Calculated properties

| formula | symmetry | case | measured | method | remark | result |
|---|---|---|---|---|---|---|
| C10H6Se2 | P-1 | under an applied pressure of 1.5 GPa | C10H6Se2 (P-1) at ambient pressure: volume 12.25 Å³/atom (298 K, diffraction) | PET-OMat-S+D3(BJ) (machine-learned potential) | - | atomic volume 10.6 A^3/atom |
| intermetallic Ti3NiRh2 | P4/mmm | - | - | DFT-PBEsol | - | ΔHf -0.62 eV per atom |
| intermetallic Ta4Mo3 | C2/m | -0.5% equibiaxial strain in (001) | - | DFT-r2SCAN | - | atomic volume 16.8 A^3/atom |
| 1T-PtS2 | P-3m1 | - | band gap 0.95 eV (layer-type structure) | TASK | - | calculated bandgap energy 1.11 eV |
| NiO | Fm-3m | spins alternating (111) planes | - | DFT-r2SCAN | - | magnetic moment per atom 0.00 Bohr magnetons per atom |
| C6H12N2PdS4 | P-1 | -2% equibiaxial strain in (100) | - | r²SCAN+D3(BJ) | - | calculated bandgap energy 2.31 eV |
| intermetallic PtCo4Ni3 | Pmm2 | +1% equibiaxial strain in (010) | - | DFT-HSE06 | doubtful: the cells may be in different spin or electronic states, so their differences needn't come from the stated change | density of electronic states g(E) within roughly 0.2 eV on either side of the Fermi level 0.393 states/eV per atom; spin polarisation near the Fermi level -44.20 %; maximum local spin moment 2.180 μB |
| strontium tin hydride (Sr2SnH8) | C2/m | +1% equibiaxial strain in (001) | - | mBJ | - | calculated bandgap energy 3.74 eV |
| magnesium vanadium oxide (MgV2O6) | C2/m | - | formation enthalpy -2208.3 kJ/mol (298 K) | AM05 | - | ΔHf -2.43 eV per atom |
| technetium palladium oxide (TcPdO4) | P2_1/c | +3% equibiaxial strain in (001) | - | DFT (LDA) | - | density of electronic states g(E) within roughly 0.4 eV on either side of the Fermi level 0.575 states/eV per atom |
| niobium ruthenium iridium oxide (Nb2RuIrO8) | Imm2 | - | - | TM | - | density of electronic states g(E) within roughly 0.4 eV on either side of the Fermi level 0.227 states/eV per atom; spin polarisation near the Fermi level -28.84 %; maximum local spin moment 0.651 μB |
| beta-SnSe | - | +1.5% equibiaxial strain in (001) | - | rVV10 | doubtful | average electron effective mass 0.10 m0 |
| LaAlP2O6 | R-3m | under an applied pressure of 10 GPa | - | DFT-r2SCAN | doubtful | harmonic average of the effective mass of holes over crystal directions 2.805 m0 |
| intermetallic Mn3FePt4 | P4/mmm | - | - | DFT (LDA) | not the ground state; doubtful: the cell isn't fully relaxed | atomic volume 13.0 A^3/atom |
| barium tantalum chromium oxide (Ba3Ta2CrO9) | P-3m1 | - | - | DFT (LDA) | - | density of electronic states g(E) within roughly 0.4 eV on either side of the Fermi level 0.148 states/eV per atom; spin polarisation near the Fermi level -70.55 %; maximum local spin moment 1.901 μB |
| zirconium platinum sulfide (ZrPt2S6) | C2/m | uniaxially strained by -1.5% along [010] | - | vdW-DF-cx | - | calculated bandgap energy 0.93 eV |